Calculated properties

MnCoPdNi (Pmm2, orthorhombic), under biaxial strain of +4.5% in the (001) plane | DFT (PBEsol) | volume per atom 13.0 A^3/atom
NbMoS4, sheet | DFT (PBEsol) | electron work function 6.07 eV
cubic LaAlO3 (Pm-3m), -2% biaxial strain in the (001) plane | DFT (r2SCAN) | computed direct gap E$_{g}$,dir 3.841 eV; vs measured: unstrained LaAlO3 (perovskite, R-3c): band gap 5.6 eV
ScAlN2 (R-3m) | DFT-LDA | volume per atom 9.5 A^3/atom
Cd4CuGaO6 (P2/m), at 6 GPa | DFT (PBEsol) | length of lattice vector a 5.668 angstrom | b 3.117 angstrom | unit cell dimension c 7.805 angstrom | density 8.177 g cm⁻³ | ⟨d$_{NN}$⟩ 2.168 angstrom | smallest first-neighbour distance of gallium 2.022 angstrom
VNiSi (F-43m, cubic), under biaxial strain of +1.5% in the (111) plane | DFT (PBEsol) | magnetic moment per atom 0.30 μB per atom
LiCo6P4 (P-6m2), +4.5% biaxial strain in the (10-10) plane | revTPSS | DOS near E$_{F}$ (about ±0.4 eV) 0.611 states/eV per atom | E(ε) − E(0) 51.25 meV atom⁻¹ | avg. in-plane stress (+ = tension) 15.80 GPa
PbSi6C7 (R3m) | PET-MAD-S 1.6 (machine-learned potential) | volume per atom 11.4 A^3/atom
Y$_{2}$Mn$_{2}$S$_{7}$ (Fd-3m, cubic), NSP calculation | DFT (PBEsol) | length of lattice vector a 11.76 angstrom | density 4.183 g cm⁻³ | ⟨d$_{NN}$⟩ 2.340 angstrom
Cu$_{2}$ScGaO$_{4}$ (P-3m1, trigonal) | DFT (PBEsol) | electron band mass 0.47 m_e
ordered Cd$_{0.5}$Zn$_{0.5}$Se (R3m, rhombohedral) | PBE0@PBE | computed bandgap 2.28 eV; vs measured: Cd0.5Zn0.5Se (alloy, F-43m): band gap 2.1 eV (experimental value quoted from Adachi's 2009 compilation)
Mn$_{2}$FePd (P4/mmm, tetragonal), keeping the Mn$_{2}$FeNi lattice | DFT (PBEsol) | magnetic moment per atom 1.80 μB per atom
BaRu$_{2}$As$_{2}$ (I4/mmm, tetragonal), at 20 GPa | TPSS | DOS near E$_{F}$ (about ±0.2 eV) 0.383 states/eV per atom
Zn$_{2}$Ni$_{3}$O$_{5}$ (R-3m, rhombohedral), antiferromagnetic order between adjacent (11-20) planes | DFT (PBE) | computed bandgap 0.00 eV
RuPtNi$_{6}$ (Pmm2, orthorhombic) | DFT (PBEsol) | density 11.76 g cm⁻³ | ⟨d$_{NN}$⟩ 2.491 angstrom | length of lattice vector a 4.129 angstrom | b 5.052 angstrom | unit cell dimension c 4.388 angstrom | average nearest-neighbor distance at the 12-coordinate Ru site 2.523 angstrom
ordered Sc$_{0.5}$In$_{0.5}$N (P4/mmm, tetragonal), uniaxial strain ε = -1% along [110] | r2SCAN0 | computed direct gap E$_{g}$,dir 3.035 eV
cubic VC, under biaxial strain of +0.8% in the (001) plane | DFT (PBEsol) | DOS near E$_{F}$ (about ±0.2 eV) 0.562 states/eV per atom | average electron speed at the Fermi level 4.675 10⁵ m/s | E(ε) − E(0) 2.299 meV atom⁻¹ | avg. in-plane stress (+ = tension) 5.962 GPa
Li2GaAlO4 (C2/m) | HSE06@PBE | computed bandgap 6.30 eV
MgRuSn4 (I4/mcm), +2.4% biaxial strain in the (001) plane | DFT (PBE) | avg. in-plane stress (+ = tension) 3.508 GPa
B$_{5}$P$_{2}$As$_{2}$Sb (I-4m2, tetragonal) | PET-OMAD-S+D3(BJ) (machine-learned potential) | volume per atom 13.2 A^3/atom
ReMnPt$_{4}$Ga$_{2}$ (R-3m, rhombohedral) | DFT (PBEsol) | enthalpy of formation -0.13 eV/atom
AgAu$_{4}$Pd (P-6m2, hexagonal) | PET-OMat-S (machine-learned potential) | enthalpy of formation -0.02 eV/atom
Ni$_{6}$SbTe$_{2}$ (I4mm, tetragonal) | DFT-LDA | DOS near E$_{F}$ (about ±0.2 eV) 0.706 states/eV per atom
Ca$_{3}$InFeO$_{6}$ (R-3c, rhombohedral) | DFT (r2SCAN) | magnetic moment per atom 0.00 μB per atom
Ag$_{2}$Sn$_{3}$ (P-3m1, trigonal) | DFT-LDA | DOS near E$_{F}$ (about ±0.2 eV) 0.450 states/eV per atom
Ca$_{3}$SSe$_{2}$ (P3m1, trigonal) | DFT (PBE) | density 3.344 g cm⁻³ | ⟨d$_{NN}$⟩ 2.934 angstrom | length of lattice vector a 4.099 angstrom | unit cell dimension c 21.18 angstrom
ordered Mo$_{0.5}$W$_{0.5}$Se$_{1.25}$Te$_{0.75}$ (P3m1, trigonal) | DFT-LDA (remark: doubtful: it includes the strain energy of another functional's geometry) | enthalpy of formation -0.41 eV/atom
Ba$_{2}$SnTiO$_{6}$ (P4mm, tetragonal), +3% [001]/[100] shear strain | DFT-LDA (remark: doubtful) | hole conductivity effective mass (directional harmonic mean) 1.090 m_e
Ga2TeSe (P-6m2), -3% uniaxial strain along [1-100] | revPBE+D3(BJ) | volume per atom 26.1 A^3/atom
AlB2-type TiB$_{2}$ | SevenNet-l3i5 (machine-learned potential) | second-order elastic constant C$_{44}$ 183.8 GPa | Poisson's ratio (Voigt–Reuss–Hill average) 0.211 | longitudinal wave velocity of the polycrystalline aggregate 10.47 km/s | transverse elastic wave velocity in the polycrystal 6.334 km/s | elastic Debye temperature θ$_{D}$ 1018 K; vs measured: C44 263.2 GPa (single crystal, 300 K, rectangular parallelepiped resonance), Poisson's ratio 0.11 (AlB2 type), longitudinal speed of sound 10850 m/s (ceramic, ultrasonic), transverse speed of sound 7000 m/s, or 7 km/s (ceramic), Debye temperature 820 K (calorimetric, low temperature, acoustic modes only convention, low-temperature heat capacity)
InAlO$_{3}$ (R-3c, rhombohedral) | DFT (PBEsol) | length of lattice vector a 5.176 angstrom | unit cell dimension c 12.85 angstrom | density 6.344 g cm⁻³ | ⟨d$_{NN}$⟩ 1.942 angstrom
ordered Ba$_{0.5}$Sr$_{0.5}$NbO$_{3}$ (Fm-3m, cubic), under biaxial strain of +1.5% in the (001) plane | DFT (PBE) | DOS near E$_{F}$ (about ±0.2 eV) 0.246 states/eV per atom